Simulation summary

LDA gives CsKCa2P2 (Pmmm) a density of states within about 0.2 eV of the Fermi energy of 0.313 states/eV per atom.
PBEsol predicts that tetragonal GdCoAgB<sub>2</sub> (I-4m2, #119) (pressure: 16 GPa) has a relative volume change of -7.840 %.
LDA predicts that rhombohedral Ti<sub>3</sub>TaCo<sub>12</sub> (R-3m, #166) ((0001)-plane biaxial strain: +2.4%) has a density of states within about 0.4 eV of the Fermi energy of 1.263 states/eV per atom, a strain energy of 19.82 meV per atom and an avg. in-plane stress (+ = tension) of 12.43 GPa.
AM05 predicts that monoclinic ordered Ba<sub>0.5</sub>Sr<sub>0.5</sub>TiO<sub>3</sub> (Cm, #8) has a mean atomic volume of 12.4 Å³ per atom.
HSE06@PBE gives a sheet of antimony trisulfide a VBM depth below vacuum of 6.22 eV.
MACE-MPA-0 (machine-learned potential) gives orthorhombic ordered In<sub>0.5</sub>Ga<sub>0.5</sub>P<sub>0.5</sub>Sb<sub>0.5</sub> (P222<sub>1</sub>, #17) a lowest zone-center optical phonon frequency (negative if imaginary) of 48.89 1/cm.
PBE predicts that tetragonal tin dioxide (P4<sub>2</sub>/nmc, #137) has a mass density of 7.007 g/cm^3, a ⟨d<sub>NN</sub>⟩ of 2.050 Å, a unit-cell edge length a of 3.598 Å, a c-axis lattice parameter of 5.519 Å and a ⟨d<sub>NN</sub>⟩ (Sn site, 4-fold coordination) of 2.050 Å. When SnO2 (P42/mnm) is measured, the density is 6.95 g/cm³ (298 K).
r2SCAN+D3(BJ) predicts that hexagonal LiCuH<sub>2</sub> (P6<sub>3</sub>/mmc, #194) (remark: doubtful: it includes the strain energy of another functional's geometry) has a total-energy difference E − E_P4/mmm of 74.31 meV per atom.
SevenNet-0 (machine-learned potential) gives goethite (HFeO2) (Pnma) (+3% biaxial strain in the (010) plane, other dimensions held) a strain energy of 11.54 meV per atom and an avg. in-plane stress (+ = tension) of 6.346 GPa.
LDA predicts that cubic CaFeH<sub>3</sub> (Pm-3m, #221) has a theoretical VBM–CBM gap of 0.00 eV.
PBEsol gives hexagonal scandium nitride (P6<sub>3</sub>/mmc, #194) (under +1.12% shear between [0001] and [1-100]) a theoretical VBM–CBM gap of 0.30 eV. Experimentally, unstrained ScN (Fm-3m) has a band gap of 0.9 eV.
PBE predicts that alpha-sodium aluminate (R-3m, #166) ((0001)-plane biaxial strain: +2.4%) (remark: doubtful) has a lowest zone-center optical phonon frequency (negative if imaginary) of 183.5 1/cm.
PBEsol gives hexagonal MoRu (P-6m2, #187) ((0001)-plane biaxial strain: -3.6%) a unit-cell edge length a of 2.641 Å, a c-axis lattice parameter of 4.498 Å, a mass density of 12.04 g/cm^3, a ⟨d<sub>NN</sub>⟩ of 2.641 Å, a min. Mo–1NN distance of 2.641 Å and a distance from molybdenum to the furthest atom in its first coordination sphere of 2.717 Å.
PET-OMat-S (machine-learned potential) predicts that La2BAlO6 (P4/mmm) has an incompressibility of 197 GPa.
PBE gives tetragonal indium monotelluride (I4/mcm, #140) (under +1.5% shear between [100] and [001]) a theoretical VBM–CBM gap of 0.00 eV. As measured, unstrained InTe (tetragonal TlSe-type, I4/mcm) has a band gap of 0.4 eV (77 K, scanning tunnelling spectroscopy).
PBEsol gives hexagonal ordered Sn<sub>1.5</sub>Ge<sub>0.5</sub>C (P6<sub>3</sub>mc, #186) ((11-20)-plane biaxial strain: +1.5%) a density of states within about 0.4 eV of the Fermi energy of 0.221 states/eV per atom and an avg. in-plane stress (+ = tension) of 2.238 GPa.
PET-OMat-S (machine-learned potential) gives monoclinic Fe<sub>5</sub>Co<sub>2</sub>Ni<sub>3</sub> (P2/m, #10) (remark: without LO-TO splitting) a maximum zone-center phonon frequency (no LO-TO splitting) of 286 1/cm.
r2SCAN predicts that rhombohedral Zn<sub>3</sub>InAlO<sub>6</sub> (R3m, #160) ((0001)-plane biaxial strain: +0.5%) has a theoretical minimum vertical band gap of 1.860 eV.
PET-OMat-S (machine-learned potential) predicts that rhombohedral CuGaAl (R-3m, #166) (remark: without LO-TO splitting) has a maximum zone-center phonon frequency (no LO-TO splitting) of 272 1/cm.
HSE06 gives a sheet of PbGeO<sub>2</sub> a VBM depth below vacuum of 5.16 eV.
PBE+D3(BJ) predicts that InB6As7 (Fmm2) has a mean atomic volume of 19.0 Å³ per atom.
PET-MAD-S 1.6 (machine-learned potential) gives trigonal B<sub>3</sub>ScAl<sub>2</sub>N<sub>6</sub> (P31m, #157) a formation energy of -1.02 eV per atom.
r2SCAN predicts that orthorhombic K<sub>3</sub>YNi<sub>2</sub>O<sub>6</sub> (Pnnm, #58) has a magnetization M of 0.00 μB per atom.
PBEsol gives rhombohedral Ta<sub>6</sub>NbC<sub>7</sub> (R-3m, #166) (pressure: 9 GPa) a density of states within about 0.4 eV of the Fermi energy of 0.304 states/eV per atom.
PBE predicts that tetragonal Sc<sub>2</sub>O<sub>2</sub>Te (I4/mmm, #139) (remark: without LO-TO splitting) has a maximum zone-center phonon frequency (no LO-TO splitting) of 538 1/cm.
rigid-ion Morse (force field) gives Sn2SiGeO8 (Pmmm) (+1% uniaxial strain along [100]) a mean atomic volume of 10.5 Å³ per atom.
GFN1-xTB (tight binding) predicts that monoclinic InGa<sub>2</sub>Al<sub>3</sub>P<sub>6</sub> (Cm, #8) has an incompressibility of 71 GPa.
PET-MAD-S 1.6 (machine-learned potential) gives Ta2NbN3 (P-6) (+2% biaxial strain in the (10-10) plane) a mean atomic volume of 11.8 Å³ per atom.
PBE predicts that monoclinic silver phosphate (C2/c, #15) (biaxially strained by +2% in the (010) plane, cell otherwise fixed) has a theoretical VBM–CBM gap of 0.50 eV.
PBEsol predicts that Pb2ZrTiO6 (R3m) (+0.8% biaxial strain in the (0001) plane) has a strain perpendicular to the (0001) plane of -0.622 %.
PET-OMat-S (machine-learned potential) predicts that hexagonal sodium bismuthide (P6<sub>3</sub>/mmc, #194) has an incompressibility of 17 GPa.
LDA gives orthorhombic cobalt aluminide (Pmm2, #25) (starting from the Pm structure) a density of states within about 0.2 eV of the Fermi energy of 0.957 states/eV per atom, a spin polarisation near the Fermi level of -42.79 % and a largest single-site spin moment (m<sub>max</sub>) of 1.061 μB.